We ran HISS on Ta2Ti2Cu3 (space group P3m1) and found that its density of states within about 0.2 eV of the Fermi level is 0.673 states/eV per atom.

When CaAg2PbSSe3 (space group P1) is calculated with DFT (PBEsol), the density of states within about 0.2 eV of the Fermi level is 0.483 states/eV per atom.

When Nb3MoAs6 (space group Cm) is calculated with hybrid DFT (HSE06), the density of states within about 0.2 eV of the Fermi level is 0.268 states/eV per atom.

When Ca<sub>2</sub>TlGaN<sub>2</sub> (space group #99) is calculated with SCAN (remark: doubtful: the k-mesh, or the interpolation on it, may be too coarse), the density of states within about 0.2 eV of the Fermi level is 0.128 states/eV per atom.

When Ta<sub>5</sub>Ti<sub>3</sub> (space group #229) (at the lattice parameters of Ta<sub>5</sub>W<sub>3</sub>) is calculated with DFT (LDA), the density of states within about 0.2 eV of the Fermi level is 1.750 states/eV per atom.

We ran DFT (PBEsol) on RuNiCu<sub>3</sub>Al<sub>5</sub> (space group #99) and found that its density of states within about 0.2 eV of the Fermi level is 0.226 states/eV per atom.

When rock-salt CdO is calculated with rev-vdW-DF2, the density of states within about 0.2 eV of the Fermi level is 0.259 states/eV per atom and the mean Fermi velocity is 2.212 10⁵ m/s.

We ran DFT (PBEsol) on Nb3PbC (space group Cmcm) and found that its density of states within about 0.2 eV of the Fermi level is 0.637 states/eV per atom.

When SrHgSn<sub>2</sub> (space group #63) is calculated with DFT (LDA), the density of states within about 0.2 eV of the Fermi level is 0.345 states/eV per atom.

When tetragonal SrRuO<sub>3</sub> (space group #140) (at a pressure of 1.5 GPa) is calculated with r2SCAN+rVV10, the density of states within about 0.2 eV of the Fermi level is 0.244 states/eV per atom, the spin polarisation near the Fermi level is -87.66 % and the largest spin moment on one atom is 1.427 μB. Experiment gives SrRuO3 (Pnma) at ambient pressure an ordered moment of 1.4 μB (for Ru, neutron powder diffraction).

We ran DFT (PBEsol) on Ga<sub>3</sub>AlN<sub>2</sub>Sb<sub>2</sub> (space group #6) and found that its density of states within about 0.2 eV of the Fermi level is 0.174 states/eV per atom.

When Mn<sub>2</sub>CoGe (space group #123) ((001) biaxial strain, ε = +1.5%) is calculated with HSE12 (remark: doubtful: it relaxed to a cell whose proportions differ from the given one's by over 8%), the density of states within about 0.2 eV of the Fermi level is 0.202 states/eV per atom, the spin polarisation near the Fermi level is 15.42 %, the largest spin moment on one atom is 4.350 μB, the energy relative to the unstrained cell is 3.326 meV/atom and the mean in-plane stress, positive in tension is 2.340 GPa.

We ran DFT (PBEsol) on Au5Sn4Bi (space group P3m1) and found that its density of states within about 0.2 eV of the Fermi level is 0.370 states/eV per atom.

When TiMnTe4 (space group P-3m1) is calculated with rev-vdW-DF2, the density of states within about 0.2 eV of the Fermi level is 0.608 states/eV per atom, the spin polarisation near the Fermi level is -24.06 %, the largest spin moment on one atom is 2.776 μB, the magnetocrystalline anisotropy (positive for an easy axis) is 0.313 meV/atom, the magnetocrystalline anisotropy per volume (positive for an easy axis) is 1.950 MJ/m³ and the orbital moment of the most magnetic element is 0.072 μB.

We ran HSEsol+SOC on Nb<sub>6</sub>AgHg<sub>3</sub> (space group #38) and found that its density of states within about 0.2 eV of the Fermi level is 0.388 states/eV per atom.

When Pt2Ni3Al5 (space group P2/m) is calculated with DFT (r2SCAN), the density of states within about 0.2 eV of the Fermi level is 0.338 states/eV per atom.